Computed values

hexagonal ScZn2Se3F in No. 187 (at 8 GPa) was studied in GW (G₀W₀@PBE), where its computed E_gap equals 2.02 eV. trigonal ordered MoS1.75Se0.25 in No. 156 ((0001) biaxial strain, ε = -0.5%) was studied in optB88-vdW, where its computed E_gap equals 0.62 eV. Within PBE0, palmierite-type Sr3V2O8 is found to have a computed E_gap of 6.04 eV. Experimentally, it has an optical gap of 3.85 eV (rhombohedral, fundamental absorption boundary, optical absorption). Within PBEsol, trigonal TiMoC in No. 156 (uniaxial [0001] strain of +0.5%) is found to have a computed E_gap of 0.00 eV. hexagonal Ni7Si4 in No. 187 ((0001) in-plane biaxial strain of +1%, no out-of-plane cell relaxation) was studied in PBE, where its computed E_gap equals 0.00 eV. Within LDA, hexagonal Mg2EuCu9 in No. 194 is found to have a computed E_gap of 0.00 eV. Within GW (G₀W₀@LDA), zinc-blende CdTe in F-43m (-1.2% biaxial strain in the (001) plane) is found to have a computed E_gap of 1.15 eV. Experiment gives unstrained CdTe (cubic, F-43m) a band gap of 1.45 eV. monoclinic GaAlB2N4 in No. 8 (Cm ordering, 54% unlike pairs) was studied in HSE06@PBE, where its computed E_gap equals 5.41 eV. Within SCAN, orthorhombic ordered Hf0.5Zr0.5N in No. 59 ((001) biaxial strain, ε = -2%) is found to have a computed E_gap of 0.00 eV. Within PBE, trigonal In4B2P3Sb3 in No. 156 is found to have a computed E_gap of 0.00 eV. Within PBE, SnC6 in P6/mmm is found to have a computed E_gap of 0.00 eV. Co3Cu4Pt in P3m1 (+1.6% biaxial strain in the (0001) plane) was studied in PBEsol, where its computed E_gap equals 0.00 eV. Within PBE, tetragonal HfV2H4 in No. 88 ((001) in-plane biaxial strain of -1.5%, no out-of-plane cell relaxation) is found to have a computed E_gap of 0.00 eV. Within GLLB-SC, WS3 in P-421m (at 1 GPa) is found to have a computed E_gap of 1.04 eV. cubic AgSn in No. 221 (fixed AgPb cell) was studied in PBE, where its computed E_gap equals 0.00 eV. Within PBE0, orthorhombic Ga2Al3AsSb4 in No. 44 is found to have a computed E_gap of 1.64 eV. Within HSE06@PBE, rhombohedral Mg2AsI in No. 160 ((0001) biaxial strain, ε = -3%) is found to have a computed E_gap of 1.53 eV. Within HSE06, rhombohedral ordered Ge0.75Si0.25 in No. 160 is found to have a computed E_gap of 0.87 eV. trigonal PtAsF in No. 156 (at 2 GPa) was studied in rev-vdW-DF2, where its computed E_gap equals 0.30 eV. Within LDA, trigonal ordered Sc0.5In0.5N in No. 164 is found to have a computed E_gap of 0.58 eV. Within r²SCANh, monoclinic Cu2Sc2S3Se in No. 5 is found to have a computed E_gap of 1.96 eV. tetragonal BiCuSeO in No. 129 (at 5 GPa) was studied in BLYP, where its computed E_gap equals 0.45 eV. In the lab, BiCuSeO (tetragonal ZrCuSiAs type, P4/nmm) at ambient pressure shows a band gap of 0.8 eV (powder, 300 K, UV-Vis diffuse reflectance). tetragonal AgNiCu2 in No. 99 was studied in RPBE, where its computed E_gap equals 0.00 eV. Within HSE03, orthorhombic GeSb2SeTe3 in No. 44 (at 3 GPa) is found to have a computed E_gap of 0.00 eV. CaTiO3 in P4mm was studied in WC, where its computed E_gap equals 2.18 eV. In the lab, CaTiO3 (Pnma) shows a band gap of 3.2 eV (powder, 295 K, UV-vis absorption). orthorhombic Mo2Re in No. 69 was studied in PBEsol, where its computed E_gap equals 0.00 eV. Experimentally, Mo2Re (phase not stated) has a band gap of 0 eV (a metal, no gap). orthorhombic BN in No. 42 (uniaxial ε_[010] = -3%, ε⊥ = 0) was studied in GFN1-xTB (tight binding), where its computed E_gap equals 3.73 eV. Experimentally, unstrained BN (hexagonal layered, P63/mmc) has a band gap of 6.08 eV (two-photon excitation spectroscopy). SrCO3 in R-3c (on the lattice of CaCO3) was studied in GLLB-SC, where its computed E_gap equals 8.56 eV. Within HSE06@PBE, monoclinic KSbS2 in No. 15 (+1.12% shear, axes [001] and [010]) is found to have a computed E_gap of 2.27 eV. In the lab, unstrained KSbS2 (C2/c) shows a band gap of 1.67 eV (polycrystal, 300 K, database entry flagged as not calculated). Within HSE06@PBE, cubic ordered Ge2.5Si0.5N4 in No. 216 ((001) in-plane biaxial strain of -3%, no out-of-plane cell relaxation) is found to have a computed E_gap of 3.21 eV. Within PW91, MgSn2CdS4 in Cmmm (at 4 GPa) is found to have a computed E_gap of 0.00 eV. rhombohedral Li2CdZnP2 in No. 160 was studied in GW (G₀W₀@PBE), where its computed E_gap equals 1.66 eV.